Formula  Symmetry  System  Method  Remark  Result  experiment
3R-MoSe$_2$  -  nanosheet, 1 layer  rev-vdW-DF2  -  EA 4.03 eV  -
Sb$_4$Ga$_2$Se$_6$Te$_3$  Cm, #8  -  PBE+D3(BJ)  -  ΔE$_f$ -0.26 eV/atom  -
PbSnTe$_2$  R$\bar{3}$m, #166  (11$\bar{2}$0)-oriented surface, 6.7 Å film  PBE  doubtful: it includes the strain energy of another functional's geometry  surface formation energy 0.37 J/m²  -
Ni  -  (111)-oriented surface, 14.0 Å film  PBEsol  -  vacuum work function 5.21 eV  work function 5.22 eV (fcc, single crystal, (111) face, thermionic emission)
BiSbTe$_2$Se  R3m, #160  nanosheet, 3 layers  LDA  doubtful  EA 5.40 eV  -
Pb3SiC2  -  neutral Si-on-Pb antisite (next to 1 Si) in a sheet, 24-atom cell, from the pure elements  MACE-MPA-0 (machine-learned potential)  -  defect formation energy 0.43 eV  -
AgAl$_3$  P$\bar{1}$, #2  $\mathrm{Ag_{i}}$ (q = 0), 32-atom cell, Ag-rich  PET-OMAD-S (machine-learned potential)  -  defect formation energy 2.35 eV  -
HfSSe  P2$_1$/m, #11  $\mathrm{Se_{S}}$ (q = 0), 24-atom cell  r2SCAN+D3(BJ)  -  average nearest-neighbor outward relaxation at the defect site 0.021 Å; largest host-atom relaxation distance 0.024 Å  -
K$_3$P  P6$_3$/mmc, #194  (0001)-oriented surface, 5.1 Å film  PBE+D3  -  computed smallest direct gap 0.358 eV  -
InGaO3  R-3  (0001) surface, 18.6 Å film  HSE06@PBE  -  VBM depth below vacuum 7.36 eV  -
SnSi$_3$CGe$_3$  Cm, #8  -  HSE06  -  computed max. energy gap near E$_F$ 0.668 eV; computed energy gap between occupied and unoccupied states 0.668 eV  -
chalcopyrite AgGaS$_2$  I$\bar{4}$2d, #122  (110)-oriented surface, 10.0 Å film  revPBE  -  VBM depth below vacuum 5.85 eV  -
ordered Zr$_{0.5}$Ti$_{0.5}$N  P3m1, #156  $\mathrm{N_{i}}$ (q = 0), 36-atom cell  r2SCAN  -  largest host-atom relaxation distance 0.651 Å  -
Li$_3$PS$_2$Se$_2$  P$\bar{4}$2$_1$m, #113  (100)-oriented surface, 9.2 Å film  r2SCAN  doubtful: it includes the strain energy of another functional's geometry  surface formation energy 0.28 J/m²  -
ordered Si$_{0.5}$Ge$_{0.5}$  Imm2, #44  (010)-oriented surface, 5.9 Å film, hydrogen-capped  HSE06@PBE  -  computed band gap 2.10 eV  Si0.5Ge0.5 (alloy, amorphous): optical gap 1.45 eV (film, hydrogenated a-Si,Ge:H, about 50 at.% Ge, glow discharge, Tauc plot)
BiScInSbTe$_6$  -  nanosheet  HSE06  -  computed band gap 0.59 eV  -
W  -  -  PBEsol  -  electronic DOS in a window of about ±0.4 eV centered on the Fermi energy 0.466 states/eV per atom  -
Y$_2$BiO$_2$  I4/mmm, #139  $\mathrm{Y_{i}}$ (q = 0), 25-atom cell  PBE  -  electronic DOS in a window of about ±0.4 eV centered on the Fermi energy 0.191 states/eV per atom  -
CdHgZnTe$_3$  P3m1, #156  $\mathrm{Hg_{Te}}$ (q = 0) (next to 3 Hg and 1 Zn), under -2.4% of biaxial strain in the (0001) plane (on the ordered crystal's own axes), 24-atom cell  HSE06@PBE  -  computed max. energy gap near E$_F$ 0.822 eV; computed energy gap between occupied and unoccupied states 0.822 eV  -
hcp Cu  P6$_3$/mmc, #194  -  MACE-MPA-0 (machine-learned potential)  -  volume per atom 12.0 Å^3/atom  Cu (Fm-3m): volume 11.81 Å³/atom (diffraction)
hexagonal WSi$_2$  -  (0001)-oriented surface, 6.6 Å film  PBE  doubtful: it includes the strain energy of another functional's geometry  surface formation energy 2.01 J/m²  -
CaCo$_2$As$_2$  -  (101)-oriented film, about 11 Å thick (on the ordered crystal's own axes), with Ge for the outermost As  PBE  -  electronic DOS in a window of about ±0.2 eV centered on the Fermi energy 1.051 states/eV per atom  -
NiAs-type ZrTe  P6$_3$/mmc, #194  $\mathrm{Br_{Te}}$, 1 in 18  PBE  -  substitution energy E$_{sub}$ 0.85 eV  -
ordered Hf$_{0.5}$Zr$_{0.5}$Se$_2$  C2/m, #12  -  PET-OMat-S+D3(BJ) (machine-learned potential)  -  volume per atom 24.3 Å^3/atom  -